chalcopyrite AgGaS2 (space group I-42d), +1.5% uniaxial strain along [001]
functional: DFT (LDA)
V/N: 20.4 Å3/atom
lab value: unstrained AgGaS2 (I-42d): volume 21.30 Å³/atom (diffraction)

ordered Mg0.25Hg0.25Zn0.5Se (space group I-42m, no. 121)
functional: DFT-PBEsol
remark: doubtful
average ε∞: 7.654
n∞ (orientational average): 2.767

InSn (space group P4/mmm, no. 123)
functional: optPBE-vdW
V/N: 28.6 Å3/atom

AlGeNi5 (space group P4/mmm, no. 123)
functional: hybrid DFT (HSE06)
remark: doubtful: it relaxed to a cell whose proportions differ from the given one's by over 8%
E_f: -0.18 eV per atom

MoPt2Ta5 (space group P-4m2, no. 115)
functional: DFT-PBEsol
longitudinal wave velocity of the polycrystalline aggregate: 4.727 km s⁻¹
S-wave velocity of the polycrystalline material: 2.443 km s⁻¹
elastic Debye temperature θD: 318.9 K

TaW3 (space group P4/mmm, no. 123)
functional: SOGGA
V/N: 16.0 Å3/atom

CdPb2S4Sn (space group R-3m, no. 166), with the lattice vectors of Pb2CdSnSe4
functional: B3LYP
computed band gap: 1.51 eV

GaInO4Zn (space group R3m, no. 160), pressure: 5 GPa
functional: DD-r2SCANH
computed band gap: 4.19 eV
lab value: GaInO4Zn (R-3m) at ambient pressure: band gap 3.5 eV (single crystal)

B3V2 (space group Cmcm, no. 63), +2% isotropic strain within the (001) plane
functional: DFT (r2SCAN)
lowest q = 0 optical phonon frequency ν_opt (minus sign if imaginary): 178.9 cm-1

BaCuO2SeSr (space group I4/mmm, no. 139)
functional: DFT (r2SCAN)
lowest q = 0 optical phonon frequency ν_opt (minus sign if imaginary): 86.95 cm-1

Ag4AlZn2 (space group Cmmm, no. 65)
functional: OFR2
remark: doubtful
D(E) averaged from about 0.2 eV below to about 0.2 eV above EF: 0.336 states/eV per atom

vacancy-ordered double perovskite Br6Cs2Ti, with the lattice vectors of Cs2ZrBr6
functional: DFT (r2SCAN)
static dielectric constant κ: 7.1

Ag3O4P (space group I-42m, no. 121)
functional: hybrid DFT (HSE06)
computed minimum direct energy gap: 2.355 eV

AgBiBr2Cl4Fr2 (space group I4/mmm, no. 139)
functional: DFT-PBEsol
static dielectric constant κ: 13.5

CuIrMg4 (space group I422, no. 97)
functional: AM05
V/N: 17.9 Å3/atom

MgZn3Te2SSe (space group Amm2)
functional: r2SCAN+rVV10
hole effective mass (harmonic mean over directions): 0.304 m₀
E_mix (ref. MgZn3S3Se and MgZn3Te3Se, both Amm2): -3.571 meV/atom

C2SSiV4 (space group P-6m2, no. 187)
functional: DFT-PBEsol
E_f: -0.74 eV per atom

CdCl6CsY (space group P312, no. 149)
functional: DFT-PBEsol
lowest q = 0 optical phonon frequency ν_opt (minus sign if imaginary): 37.79 cm-1
average ε∞: 2.716
n∞ (orientational average): 1.648
ne − no: -0.097

B20 GeRu, +2.25% isotropic strain within the (111) plane
functional: DFT (r2SCAN)
lowest q = 0 optical phonon frequency ν_opt (minus sign if imaginary): 116.5 cm-1
isotropic average of the lattice thermal conductivity tensor at 300 K: 7.459 W/(m K)
basal-plane (⊥ c) lattice thermal conductivity at T = 300 K: 7.321 W/(m K)
κL,c(300 K): 7.735 W/(m K)
directionally averaged lattice thermal conductivity at 300 K without isotope scattering: 7.684 W/(m K)

Al
functional: PET-OMAD-S (machine-learned potential)
compression modulus: 82 GPa
lab value: bulk modulus 72.2 GPa (isothermal)

BaF6Ge (space group R-3, no. 148)
functional: DFT-PBEsol
remark: doubtful
hole effective mass (harmonic mean over directions): 6.444 m₀

CdZn5Se3Te3 (space group P3m1)
functional: DFT (r2SCAN)
lowest q = 0 optical phonon frequency ν_opt (minus sign if imaginary): 24.01 cm-1
isotropic average of the lattice thermal conductivity tensor at 300 K: 4.581 W/(m K)
basal-plane (⊥ c) lattice thermal conductivity at T = 300 K: 5.455 W/(m K)
directionally averaged lattice thermal conductivity at 300 K without isotope scattering: 4.717 W/(m K)

BaLiSn (space group P6_3/mmc, no. 194)
functional: DFT (r2SCAN)
remark: doubtful: it relaxed to a cell whose proportions differ from the given one's by over 8%
V/N: 33.5 Å3/atom

Pd4S (space group P-42_1c, no. 114), uniaxial [110] strain of +2%
functional: TASK
computed band gap: 0.00 eV